Q: What does r2SCAN+SOC give for Sb3Se2 (R-3m) ((0001) plane strained biaxially by -3.6%)?
A: The volume per atom is 27.9 Å^3/atom.

Q: What does PBEsol give for MoPt2-type VPt2 ((010) plane strained biaxially by -0.75%)?
A: The volume per atom is 14.1 Å^3/atom.
Measurements on unstrained VPt2 (Immm) find a volume of 14.39 Å³/atom (diffraction).

Q: What does r2SCAN+rVV10 give for TlCuS (P4/nmm)?
A: The volume per atom is 20.5 Å^3/atom.

Q: What does PBEsol give for Cu2Al (C2/m)?
A: The volume per atom is 12.4 Å^3/atom.

Q: What does PBEsol give for Ru4NiPdAl4 (Amm2) (-1% uniaxial strain along [001])?
A: The volume per atom is 13.1 Å^3/atom.

Task: estimate the r2SCAN+rVV10 result for NbNi2 (Immm) ((001) plane strained biaxially by +3.6%).
Answer: volume per atom 13.3 Å^3/atom

Q: What does HSE06 give for LaInSe2 (Pmn21)?
A: The volume per atom is 26.9 Å^3/atom.

Task: estimate the LDA result for V3Re5 (P4/mmm).
Answer: volume per atom 13.7 Å^3/atom